Simulation summary

Formula; Symmetry; System; Functional; Remark; Result; experiment
InAlAsSb(110) surface; Pmn21, #31; 15.0 Å thick layer; HSE06; -; theoretical band gap 1.53 eV; -
VFeRh14; P4/mmm, #123; neutral Fe(Rh) (site 2 of 5), pure-element reservoirs, 32-atom supercell; PBEsol; -; defect formation energy -0.36 eV; -
ordered Rb0.5K0.5C(010) surface; Pnma, #62; 14.3 Å thick layer; r²SCAN+D3(BJ)-ATM; -; electron affinity 0.48 eV; -
ordered FeTe1.5Se0.5; Pm, #6; -; HSE06; -; "theoretical widest gap near the Fermi level 1.247 eV; theoretical gap between filled and empty levels 1.247 eV"; -
Ti5WRu4; P4/mmm, #123; neutral V(Ti) (site 1 of 3), calculated in a cell of 40 atoms; r2SCAN; -; "mean outward shift of the defect site's first shell of neighbours 0.007 Å; largest shift of a host atom 0.124 Å"; -
SrTe2(100) surface; I4/mcm, #140; 10.4 Å thick layer; PBEsol; -; surface energy 0.48 J/m2; -
WAlO4; I41/a, #88; -; PBEsol; -; energy of formation -2.46 eV/atom; -
h-boron nitride; -; Ga(B), doped with 12.5% gallium; r2SCAN; -; "theoretical widest gap near the Fermi level 2.680 eV; theoretical gap between filled and empty levels 2.680 eV"; undoped BN (hexagonal, P63/mmc): band gap = 6.4 eV (approximate)
Mg4SeTe3; Amm2; -; LDA; -; volume 30.8 Å³/atom; -
ordered Ta0.5Nb0.5Zn; P4mm, #99; -; HSE06; -; volume 17.0 Å³/atom; -
NbWMo2; F-43m, #216; Ti(W), 1 out of 8; PET-OMat-S (machine-learned potential); -; substitution energy -0.19 eV; -
PdNi7Ge4; Pm; -; r²SCAN+rVV10; -; density of states within about 0.4 eV of the Fermi level 0.433 states/eV per atom; -
Hf2ZrSnS8; C2/m; sheet, 2 layers; rVV10; -; electron affinity 5.81 eV; -
CoNi3Cu2; Pmn21; (100) surface, 3.7 Å film; HSE06; doubtful: it includes the strain energy of another functional's geometry; surface energy 1.65 J/m2; -
MnGa; R-3m, #166; Pb(Ga) (site 2 of 3), 1 out of 13; HSE06; doubtful; net spin moment of the cell 45.77 μB; -
W2Mo4AlGa; Pmmm; -; HSE06; -; theoretical band gap 0.00 eV; -
Mo4S2Te3Se3; Pm, #6; -; r²SCAN+rVV10; -; volume 21.7 Å³/atom; -
AgCuAl4; P3m1, #156; neutral Ag(Al) (site 4 of 4), calculated in a cell of 24 atoms; PBEsol; -; density of states within about 0.4 eV of the Fermi level 0.332 states/eV per atom; -
Gd2S3-type yttrium oxide; -; -; r²SCAN+rVV10; -; volume 12.7 Å³/atom; Y2O3 (Ia-3): volume = 14.90 Å³/atom (295 K, diffraction)
Fr2NiH4; I4/mmm, #139; -; r2SCAN; -; volume 24.3 Å³/atom; -
AgP2VS6; P2/c, #13; sheet, 2L; optB88-vdW; not the ground state; work function 5.58 eV; -
Co4CuSe8(001) surface; F-43m, #216; 4.9 Å thick layer; PBEsol; -; surface energy 0.39 J/m2; -
U2PN2(11-20) surface; P-3m1, #164; 3.7 Å thick layer; PET-OMat-S (machine-learned potential); -; surface energy 1.42 J/m2; -
HfPt2S6; R-3; -; rVV10; -; volume 20.8 Å³/atom; -
Cu2NiAu3Ag3In6; R3, #146; -; BLYP; doubtful: it includes the strain energy of another functional's geometry; energy of mixing from NiAuAgIn2 and CuAuAgIn2 in the P3m1 structure -5.502 meV/atom; -
Sc5Pd2As; Fmmm; neutral As vacancy, 32-atom cell, from the pure elements; PET-OMAD-S (machine-learned potential); -; defect formation energy 4.07 eV; -
TaWC2; -; (11-20) film, about 7 Å thick, with Mo for the outermost Ta; r2SCAN; -; work function 4.53 eV; -
Sr4Cu2Al3; C2/m; (110) surface, 7.8 Å film; BEEF-vdW; -; density of states within about 0.2 eV of the Fermi level 0.845 states/eV per atom; -
Ag5F6(010) surface; C2/m, #12; 9.7 Å thick layer; PBEsol; -; work function 5.57 eV; -
Sr3Zn11; C2/m, #12; neutral O(i), calculated in a cell of 28 atoms; r2SCAN; -; largest shift of a host atom 0.511 Å; -
Ti3PN(110) surface; Cmcm, #63; 6.0 Å thick layer; HSE06; -; theoretical band gap 0.00 eV; -
Ca8As5Se; I-4, #82; neutral V(Ca) (site 1 of 2), pure-element reservoirs, 28-atom supercell; r²SCAN+SOC; doubtful: it includes the strain energy of another functional's geometry; defect formation energy 3.57 eV; -